DFT results

| Crystal | Space group | System | observed | Theory | Remark | Result |
|---|---|---|---|---|---|---|
| tetragonal Ta2VC3 (110) surface | I4/mmm, no. 139 | film thickness 6.6 Å | - | GGA-PBE | - | WF 3.66 eV |
| monoclinic ordered Ta0.4Nb0.6N (100) surface | C2, no. 5 | film thickness 10.3 Å | - | GGA-PBE | - | WF 3.24 eV |
| monoclinic ordered NiGe0.5Si0.5 | P2_1, no. 4 | - | - | MACE-MPA-0 (machine-learned potential) | - | shear modulus (VRH average) 44.60 GPa; Young's modulus E in the Hill approximation 122.2 GPa; Hill-averaged Poisson ratio 0.370; polycrystalline longitudinal sound velocity 5.373 km/s; transverse sound velocity vt of the polycrystalline aggregate 2.441 km/s; Debye temperature (elastic) 356.9 K |
| LuScSi2O7 | C2 | neutral Lu interstitial, 33-atom cell | - | rev-vdW-DF2 | - | total magnetic moment per cell 1 μ_B; maximum site-projected spin moment 0.209 μ_B |
| rhombohedral PbCdTe2 (11-20) surface | R-3m, no. 166 | film thickness 8.8 Å | - | HSE06 hybrid DFT | - | calculated Eg (direct) 1.582 eV |
| orthorhombic Co3Ni3P4 | Pmm2, no. 25 | neutral antisite phosphorus on the cobalt sublattice (P_Co) (site 2 of 2), 30-atom cell, chemical potentials of the pure elements | - | GGA-PBE | - | E_form 2.71 eV |
| baddeleyite-type HfO2 (001) surface | - | film thickness 10.3 Å | HfO2 (phase not stated): electron affinity 2.5 eV | GGA-PBEsol | - | electron affinity χ 3.45 eV |
| PbFCl-type BaFBr | - | - | band gap 8.3 eV (excitation spectrum threshold) | HSEsol | - | calculated largest spacing between adjacent energy levels near the Fermi level 5.902 eV; calculated ε(lowest unoccupied) − ε(highest occupied) 5.902 eV |
| MgMnGe | P4/nmm | (100) surface, 9.7 Å film | - | RPBE | doubtful: it includes the strain energy of another functional's geometry | specific surface energy 1.14 J m⁻² |
| hexagonal TaN (10-10) surface | P-62m, no. 189 | film thickness 10.6 Å | - | PET-MAD-S 1.6 (machine-learned potential) | - | specific surface energy 3.46 J m⁻² |
| IrCuAl2 | - | thin film exposing the (110) face, ca. 8 Å thick, outermost aluminum exchanged for cobalt | - | GGA-PBEsol | - | ⟨dNN⟩ 2.466 Å; vertical height h between the lowest and highest atoms 6.347 Å; substituent–host NN distance in the slab 2.482 Å |
| monoclinic VWSi4 (100) surface | C2/m, no. 12 | film thickness 7.9 Å | - | GGA-PBE | - | electronic DOS in a window of about ±0.2 eV centered on the Fermi energy 0.770 states/eV per atom |
| orthorhombic TiTaAg3Al3 | Pmm2, no. 25 | neutral antisite aluminum on the titanium sublattice (Al_Ti), 32-atom simulation cell | - | GGA-PBEsol | - | electronic DOS in a window of about ±0.4 eV centered on the Fermi energy 0.639 states/eV per atom |
| trigonal Bi3Y2LuO9 | P31m, no. 157 | - | - | GGA-PBE | - | harmonic mean of the directional hole effective masses 0.592 m0; mixing energy relative to BiYO3 and BiLuO3 in the P3m1 structure 0.460 meV atom⁻¹ |
| TaSn3Se8 | C2/m | sheet, 2 layers | - | r2SCAN+rVV10 | doubtful | electronic DOS in a window of about ±0.2 eV centered on the Fermi energy 0.229 states/eV per atom |
| mohite (Cu2SnS3) | - | (010) facet, film thickness 11.6 Å | - | r2SCAN meta-GGA | - | electron affinity χ 4.68 eV |
| Y2ScAlN4 | R3m | neutral Sc vacancy, 32-atom cell | - | r2SCAN meta-GGA | - | total magnetic moment per cell 2.969 μ_B; maximum site-projected spin moment 0.313 μ_B |
| SnSe2 | - | atomically thin sheet | - | GGA-PBE | - | electron affinity χ 5.27 eV |
| trigonal PtNi2CuAl6 (11-20) surface | P3m1, no. 156 | film thickness 8.2 Å | - | GGA-PBEsol | - | electronic DOS in a window of about ±0.2 eV centered on the Fermi energy 0.394 states/eV per atom |
| anti-NiAs-type NbN (10-10) surface | - | film thickness 5.2 Å | - | optB88-vdW | doubtful: it includes the strain energy of another functional's geometry | specific surface energy 2.46 J m⁻² |
| orthorhombic ordered LaPd2As1.5P0.5 | Amm2, no. 38 | - | - | LAK | doubtful: it includes the strain energy of another functional's geometry | ΔEf -0.91 eV per atom |
| Z-phase NbCrN (100) surface | - | film thickness 7.5 Å | - | GGA-PBEsol | doubtful | spin polarisation near the Fermi level 15.65 %; maximum site-projected spin moment 1.622 μ_B |
| Sn2NBr | Pmn21 | sheet, 1 layer | - | revPBE+D3(BJ) | - | ionization potential (IP) 5.44 eV |
| MnP-type IrSi (001) surface | - | film thickness 12.5 Å | - | GGA-PBEsol | - | ⟨dNN⟩ 2.393 Å; vertical distance between the film's topmost and bottommost nuclei 11.35 Å; minimum distance between any two atoms 2.377 Å |